DFT results

Cs$_{2}$Rb$_{2}$CdSb$_{2}$ in #166
functional: r2SCAN+rVV10
mean atomic volume: 51.7 Å³/atom

Eu$_{2}$BrClF$_{2}$ in #99
functional: r²SCAN
mean atomic volume: 20.5 Å³/atom

La$_{6}$As$_{3}$P$_{2}$S in #12
functional: r2SCAN+rVV10
mean atomic volume: 28.1 Å³/atom

Ba$_{2}$GaSn$_{6}$ in #225
functional: r²SCAN
mean atomic volume: 31.2 Å³/atom

VIr$_{2}$Zn$_{2}$ in #65
functional: r²SCAN
mean atomic volume: 14.4 Å³/atom

Ba$_{3}$BiPu$_{2}$O$_{9}$ in #8
functional: r2SCAN+U
mean atomic volume: 17.1 Å³/atom

PbB4S7 in Pmn21
functional: r²SCAN
mean atomic volume: 16.3 Å³/atom

LaAu$_{2}$In$_{4}$ in #62
functional: r²SCAN
mean atomic volume: 23.5 Å³/atom
experiment: volume 22.74 Å³/atom (293 K, diffraction)

Sr$_{5}$Ga$_{9}$ in #166
functional: r²SCAN
mean atomic volume: 23.9 Å³/atom

Pb$_{2}$SnAs$_{2}$S$_{6}$ in #147
functional: r2SCAN+rVV10
mean atomic volume: 25.6 Å³/atom

NbV5Ga6 in P2/m
functional: r²SCAN
mean atomic volume: 14.7 Å³/atom

CrP$_{4}$O$_{12}$ in #15
functional: r2SCAN+U
mean atomic volume: 12.7 Å³/atom